Simulation summary

Calculations on Si<sub>As</sub> (site 1 of 2) in Al3 As2 P1 in P6<sub>3</sub>mc, No. 186 (1 out of 16) with DFT-LDA (remark: doubtful: the moment doesn't fit the electron count, so bands are partly filled on this k-mesh) yield a net spin moment of the cell of 0.555 μB and a largest spin moment on one atom of 0.216 μB.
With r2SCANh, we obtain for Sn<sub>In</sub> in Cl6 Cs1 In1 Pb1 in P312, No. 149 (Sn doping level: 16.7%) a calculated widest gap near the Fermi level of 1.809 eV, a calculated gap between filled and empty levels of 1.105 eV, a net spin moment of the cell of 1 μB and a largest spin moment on one atom of 0.342 μB.
With PET-MAD-S 1.6 (machine-learned potential), we obtain for neutral H<sub>i</sub> in Pt1 S1 Se3 Ta1 in P3m1, No. 156 (24-site supercell, all Δμ = 0 relative to the elemental phases) (remark: doubtful: it includes the strain energy of another functional's geometry) a formation energy of 0.40 eV.
Calculations on alpha-Cu<sub>3</sub>V<sub>2</sub>O<sub>8</sub> with B3LYP yield a calculated widest gap near the Fermi level of 2.778 eV, a calculated gap between filled and empty levels of 2.778 eV and a largest spin moment on one atom of 0.738 μB. When it is measured, the band gap is 2.18 eV (powder, diffuse reflectance).
With BLYP, we obtain for La1 N1 Ni2 Sb1 in Cmcm, No. 63 a volume of 17.8 Å³/atom.
With r2SCAN meta-GGA, we obtain for a (100) slab of Ir8 Mo1 (~8 Å thick ({110} of the parent cubic lattice), outermost Ir replaced by Co) a magnetic moment of 0.75 μB/atom.
Calculations on the Cr1 Rh3(111) surface in Pm-3m, No. 221 (8.6 Å thick film) with DFT-LDA (remark: doubtful: it includes the strain energy of another functional's geometry) yield a surface energy of 2.73 J/m2.
Calculations on a 2D slab of S1 Te1 Ti1 in R-3m, No. 166 (2 monolayers) with optB88-vdW yield a density of states within about 0.2 eV of the Fermi level of 0.513 states/eV per atom.
With DD-r2SCANH, we obtain for Co<sub>Zn</sub> in B4 ZnO (1 out of 24) a calculated gap between filled and empty levels of 2.872 eV, a net spin moment of the cell of 3 μB and a largest spin moment on one atom of 2.623 μB.
With DFT-LDA, we obtain for AlB2-type MoB<sub>2</sub> a density of states within about 0.4 eV of the Fermi level of 0.487 states/eV per atom.
Calculations on the In1 La3 Ru1(10-10) surface in P6<sub>3</sub>/mmc, No. 194 (19.5 Å thick film) with DFT (PBEsol) yield a surface energy of 0.69 J/m2.
Calculations on Fe5 Nb1 V4 in P4/mmm, No. 123 with DFT (PBEsol) yield a volume of 11.8 Å³/atom.
With r2SCAN+rVV10, we obtain for neutral Ta<sub>Zr</sub> in N8 Ta1 Y3 Zr3 in R-3m, No. 166 (supercell of 30 atoms) a density of states within about 0.4 eV of the Fermi level of 0.191 states/eV per atom.
With HSE06+D3(BJ), we obtain for Ga4Al4TeSe7 in P3m1 a calculated widest gap near the Fermi level of 1.204 eV and a calculated gap between filled and empty levels of 1.204 eV.
With r2SCAN meta-GGA, we obtain for a neutral Ge interstitial in SnGeSeTe in P3m1 (48-atom cell, from the pure elements) (remark: doubtful: the cells may differ in a second way, such as a distortion that only some of them made, so their differences needn't come from the stated change) a formation energy of 2.91 eV.
With vdW-DF2, we obtain for Ge<sub>Al</sub> in Ti<sub>5</sub>Al<sub>2</sub>C<sub>3</sub> MAX phase (1 out of 8) a density of states within about 0.4 eV of the Fermi level of 0.359 states/eV per atom.